Simulation summary

With r2SCAN meta-GGA, we obtain for ScFeH4 in P4/mmm a calculated bandgap energy of 0.00 eV.

With r²SCAN+rVV10, we obtain for KErTe2 in R-3m a ΔEf of -1.63 eV per atom.

With r2SCAN meta-GGA, we obtain for ordered Cs₀.₅K₀.₅BaF₃ in P2₁/m a density of 4.61 g/cm³, an energy above the convex hull of competing phases of 69 meV atom⁻¹ and a cohesive energy of the solid of 4.69 eV per atom.

Calculations on Zr₂NiAs₂ in P6₃/mmc with r²SCAN+rVV10 yield a V/N of 17.4 Å^3/atom.

Experimentally, Co2MnSi (Fm-3m) has a Curie-Weiss temperature of 1044 K and a spin stiffness of 466 meV Å² (from 5 to 400 K, from magnetisation by Bloch's law, on a single crystal). With PBE force theorem, we obtain for Heusler Co2MnSi in Fm-3m (transition: Curie) a paramagnetic Curie temperature θp (force theorem) of 1029 K, a magnon bandwidth from the magnetic force theorem of 673 meV and a Dsw (magnetic force theorem) of 641 meV Å².

Calculations on NiP3O9 in P1 with r2SCAN meta-GGA yield a site magnetic moment (max.) of 0.90 μB, a saturation magnetisation μ_0M_s of 0.06 T and an energy advantage of parallel spin alignment over the best alternative arrangement of 2 meV per magnetic atom.

With r2SCAN meta-GGA, we obtain for Mn₄PbSb₃ in P6̄m2 a site magnetic moment (max.) of 3.92 μB, a saturation magnetisation μ_0M_s of 0.97 T, an abs(P(EF)) of 12 % and an energy advantage of parallel spin alignment over the best alternative arrangement of 10 meV per magnetic atom.

With r2SCAN meta-GGA, we obtain for wolframite-type magnesium molybdate in P2/c a net spin moment of 0.00 Bohr magnetons per atom.

Calculations on FeVO₃ in R3̄ with r²SCANh yield a ΔEf of -2.34 eV per atom.

Calculations on SrPd₂GaAl in I4mm with r2SCAN meta-GGA yield a V/N of 20.3 Å^3/atom.

With r²SCANh, we obtain for stannite-type CuZn₂InSe₄ a net spin moment of 0.00 Bohr magnetons per atom.

With HSE06 hybrid DFT, we obtain for CsNaAg₄Te₃ in P4/mmm a calculated bandgap energy of 1.15 eV.